Calculated properties

## CsK2GaBr4 (space group #63)
HSE results
calculated direct band gap: 3.73 eV
calculated SOC-corrected band gap: 3.68 eV

## InSbS3 (space group C2/m)
HSE results
calculated direct band gap: 1.92 eV
calculated SOC-corrected band gap: 1.67 eV
calculated smallest direct gap including spin–orbit coupling (SOC): 1.88 eV

## Tl2Cd3F8 (space group C2/m)
HSE results
calculated direct band gap: 4.40 eV
calculated SOC-corrected band gap: 4.25 eV
calculated smallest direct gap including spin–orbit coupling (SOC): 4.34 eV

## Li3USn2S6 (space group #12)
HSE results
calculated direct band gap: 1.56 eV

## Ba2LaFe3O8 (space group #123)
r2SCAN+U results
calculated direct band gap: 1.69 eV

## TlPuSbO6 (space group #8)
HSE results
calculated direct band gap: 2.11 eV

## BeFe2Br8 (space group #1)
HSE results
calculated direct band gap: 2.80 eV

## palladium disulfide (PdS2) (space group #12)
HSE results
calculated direct band gap: 1.11 eV
calculated SOC-corrected band gap: 0.87 eV
measured: PdS2 (Pbca): band gap 0.7 eV

## K4P2Se6·4H2O (space group #64)
HSE results
calculated direct band gap: 3.04 eV
calculated SOC-corrected band gap: 2.96 eV

## Rb2KTlI4 (space group P2/m)
r2SCAN+rVV10 results
calculated direct band gap: 3.87 eV
calculated SOC-corrected band gap: 3.44 eV

## CeZnN2 (space group #166)
HSE results
calculated direct band gap: 2.79 eV
calculated SOC-corrected band gap: 2.42 eV

## PuBrCl2 (space group #9)
HSE results
calculated direct band gap: 3.28 eV